1. BeCo2ScB2 in P6/mmm: r2SCAN cell volume per atom 9.7 Å³/atom
2. Mg5SiP2 in Pmmn: r2SCAN+rVV10 cell volume per atom 21.5 Å³/atom
3. IrZn4C3 in R-3m: r2SCAN cell volume per atom 11.0 Å³/atom
4. PtMgSc3P5 in P3m1: r2SCAN+rVV10 cell volume per atom 18.2 Å³/atom
5. GaCoB in P21/m: r2SCAN cell volume per atom 11.0 Å³/atom
6. MgYLaO4 in Pnma: r2SCAN+rVV10 cell volume per atom 15.4 Å³/atom
7. Ba3RuO6 in P21/c: r2SCAN cell volume per atom 16.7 Å³/atom
8. In8Fe3MnCu4O20 in Pmm2: r2SCAN+U cell volume per atom 12.7 Å³/atom
9. Na3HfWO5 in C2/m: r2SCAN+U cell volume per atom 12.0 Å³/atom
10. FeCuLu2O5 in R3m: r2SCANh cell volume per atom 13.1 Å³/atom
11. AuSbS3 in P21/m: r2SCAN+rVV10 cell volume per atom 24.0 Å³/atom
12. Co8LaCa7N8 in P-4m2: r2SCAN cell volume per atom 15.1 Å³/atom
13. MoZrO4 in P21/c: r2SCAN cell volume per atom 11.4 Å³/atom
14. Li26AgBi9 in P-62m: r2SCAN+rVV10 cell volume per atom 20.8 Å³/atom
15. BeCo3 in P4/mmm: r2SCAN cell volume per atom 9.9 Å³/atom
16. RuNpMgO6 in Cmm2: r2SCAN cell volume per atom 11.7 Å³/atom
17. Gd2SnO4 in P21/m: r2SCAN+rVV10 cell volume per atom 17.2 Å³/atom
18. Mo4Al2O9 in P-3c1: r2SCAN+U cell volume per atom 10.7 Å³/atom
19. Mn5V7C4 in P4/mmm: r2SCAN cell volume per atom 11.2 Å³/atom
20. BeSi2Sb2 in C2: r2SCAN+rVV10 cell volume per atom 23.3 Å³/atom
21. Ga2Mg2O5 in P-1: r2SCAN cell volume per atom 10.1 Å³/atom
22. VMg2O3 in I4/mmm: r2SCAN+U cell volume per atom 9.6 Å³/atom
23. Cs2RbNbSe4 in P21/c: HSEsol cell volume per atom 37.2 Å³/atom
24. Fe2SBr2 in C2/m: r2SCAN+rVV10 cell volume per atom 20.8 Å³/atom
25. Sr2B in C2/m: r2SCAN cell volume per atom 38.0 Å³/atom
26. MnP-type IrSi in Pnma: r2SCAN cell volume per atom 14.1 Å³/atom [measured: volume 13.99 Å³/atom (diffraction)]
27. InFe3O6 in P-3m1: r2SCAN+rVV10 cell volume per atom 11.0 Å³/atom
28. SnBi2Te6 in P2/c, spin polarisation off: r2SCAN+rVV10 cell volume per atom 35.0 Å³/atom
29. MnWO4 in P2/c: r2SCAN+U cell volume per atom 11.6 Å³/atom [measured: volume 11.50 Å³/atom (diffraction)]
30. Rb4NaGeO3(NH)(NH2) in C2/c: r2SCAN cell volume per atom 16.9 Å³/atom
31. EuCs2O2 in Pbcn: r2SCAN cell volume per atom 26.6 Å³/atom
32. Li5NbO4 in P63/mmc: r2SCAN cell volume per atom 9.5 Å³/atom